Crystal, Space group, System, Method, Remark, Result, measured
Lu2Si3O9, P63/mcm, -, MACE-MPA-0 (machine-learned potential), -, bulk modulus 137 GPa, -
Co7Nb6 μ phase, -, "biaxial ε∥ = +1%, (0001) plane", PET-OMat-S (machine-learned potential), -, volume 13.9 Å³ per atom, -
Ga4Al4N3As5, Pm, -, RPBE, -, density of states within about 0.4 eV of the Fermi level 0.077 states/eV per atom, -
cubic ordered AlSb0.25As0.75, P-43m, -, DFT (PBEsol), -, elastic constant C44 45.54 GPa; Poisson's ratio (Hill average) 0.263; Vickers hardness (empirical estimate) 5.381 GPa; longitudinal speed of sound in a polycrystal 5.424 km/s; transverse speed of sound in a polycrystal 3.078 km/s; elastic Debye temperature 348.1 K, -
monoclinic O7P2Pb2, P21/c, -, DFT (PBEsol), -, mean electron effective mass 0.83 electron masses, -
CuAu-ordered AgInSe2, -, "biaxial ε∥ = +3%, (110) plane", MACE-MPA-0+D3(BJ) (machine-learned potential), without LO-TO splitting, highest zone-center phonon frequency 199 cm⁻¹, "unstrained AgInSe2 (I-42d): highest zone-centre phonon 219 cm⁻¹ (single crystal, polarised far-infrared reflectivity at room temperature)"
hexagonal tungsten nitride (WN), P63mc, "biaxial ε∥ = +1.5%, (0001) plane", PET-OMAD-S (machine-learned potential), -, volume 11.7 Å³ per atom, unstrained WN (P-6m2): volume 10.23 Å³/atom (diffraction)
orthorhombic scandium indium nitride (ScIn2N3), Cmc21, uniaxial strain ∥ [001]: +1%, HSE06 hybrid DFT, -, calculated band gap 2.53 eV, -
tin magnesium oxide (SnMgO2), -, "ultrathin sheet, both in-plane lattice constants changed by -1%", DFT-LDA, doubtful: it relaxed to a cell whose proportions differ from the given one's by over 8%, calculated smallest direct gap 2.296 eV, -
CaFCl, P63/mmc, +1.5% uniaxial strain along [1-100], DFT (PBE), -, "hole mass (harmonic mean over directions) 1.407 m_e; energy relative to the unstrained cell 0.478 meV/atom; uniaxial stress, positive in tension 0.528 GPa", -
tetragonal Re-Cu-Ga compound Re2CuGa, P4/mmm, -, DFT (PBE), -, density of states within about 0.2 eV of the Fermi level 0.716 states/eV per atom; mean Fermi velocity 4.837 10⁵ m/s, -
trigonal Al3AsBiSb, P3m1, -, PET-OMat-S (machine-learned potential), -, volume 28.9 Å³ per atom, -
rhombohedral bismuth ruthenium iron oxide (Bi2RuFeO6), R3, -, DFT (PBE), -, formation energy -1.06 eV per atom, -
rocksalt CTi, Fm-3m, -, DFT (PBE), -, volume 10.2 Å³ per atom, volume 10.13 Å³/atom (diffraction)
In2AlAs3, P3m1, -, MACE-MPA-0+D3(BJ) (machine-learned potential), -, lowest optical phonon at the zone centre (negative if imaginary) 27.03 cm⁻¹, -
orthorhombic niobium titanium molybdenum nitride (NbTiMoN3), Amm2, "biaxial ε∥ = -0.8%, (001) plane", DFT-LDA, -, "density of states within about 0.2 eV of the Fermi level 0.151 states/eV per atom; energy relative to the unstrained cell 3.447 meV/atom; mean in-plane stress, positive in tension -6.621 GPa", -